Simulation summary

We ran PBE on Hf3W2Os3 [P6_3/mcm, #193] and found that its magnetic moment is 0.0 μB/atom. When Pb2MnNbO6 [Cm, #8] is calculated with r2SCAN+U, the magnetic moment is 0.0 μB/atom. When beryllium nitride (Be3N2) [P6_3/mmc, #194] is calculated with PBE, the calculated least direct gap is 4.73 eV. In the lab, Be3N2 (Ia-3) shows a band gap of 3.8 eV (film, ellipsometry). We ran HSE06 on LuInO3 [R-3, #148] and found that its volume is 13 Å³/atom. We ran r2SCAN on NpSc2Hf2Pt5 [Cmcm] and found that its density is 14.22 g/cm³, its cohesive energy is 6.54 eV/atom and its states at Fermi level is 0.639 per eV per atom. We ran PBE on Ba2LaMoO6 [Fm-3m, #225] and found that its volume is 16 Å³/atom. We ran r2SCAN on CsNa2Li(N3)4 [C2, #5] and found that its volume is 16 Å³/atom. We ran HSE06 on NaBa2IO6 [Fm-3m, #225] and found that its formation energy is -1.8 eV/atom. We ran the RPA on formation and cohesion (on PBEsol's orbitals) on SnS4 [P-1, #2] and found that its cohesive energy by the RPA is 3.04 eV per atom. When LaFe3Si2 [P6/mmm] is calculated with r2SCAN, the formation energy is -0.3 eV/atom. When LaGa2(BO3)3 [P321] is calculated with HSE06, the calculated least direct gap is 6.42 eV. We ran r2SCAN on GdPdAl2 [Cmcm, #63] and found that its magnetic moment is 1.9 μB/atom. When calcite calcium carbonate is calculated with r2SCAN, the magnetic moment is 0.0 μB/atom. We ran PBE+U on Ba4CoO5 [P4/nmm, #129] and found that its formation energy is -2.5 eV/atom. When LaTcAsO [P4/nmm, #129] is calculated with r2SCAN, the volume is 18 Å³/atom. We ran r2SCAN on Ti2RuZn [Fm-3m, #225] and found that its formation energy is -0.4 eV/atom. We ran r2SCAN+U on Cu3Fe4ThO12 [Im-3] and found that its formation energy is -1.7 eV/atom. When AcPtSi [I4_1md, #109] is calculated with r2SCAN, the magnetic moment is 0.0 μB/atom. We ran r2SCAN+U on Ca4Mn3O9 [Imm2, #44] and found that its largest atomic moment is 4.04 μB, its magnetisation is 0.00 T and its lead of parallel spins over the best other order is -104 meV per magnetic atom. When Rh2TiGa [Fm-3m, #225] is calculated with r2SCAN, the centre of the filled Rh d states is -3.56 eV. When KIn3S4 [I422, #97] is calculated with r2SCAN, the formation energy is -0.9 eV/atom. When LiRhSnO4 [Imma, #74] is calculated with r2SCAN, the formation energy is -1.6 eV/atom. When cesium hexafluorohafnate (Cs2HfF6) [P-62m, #189] is calculated with HSEsol, the volume is 16 Å³/atom. When Cs2HfF6 (P-3m1) is measured, the volume is 19.65 Å³/atom (diffraction). When LiCrVF6 [P312] is calculated with PBE+U, the largest atomic moment is 2.55 μB, the magnetisation is 0.69 T and the lead of parallel spins over the best other order is 10 meV per magnetic atom.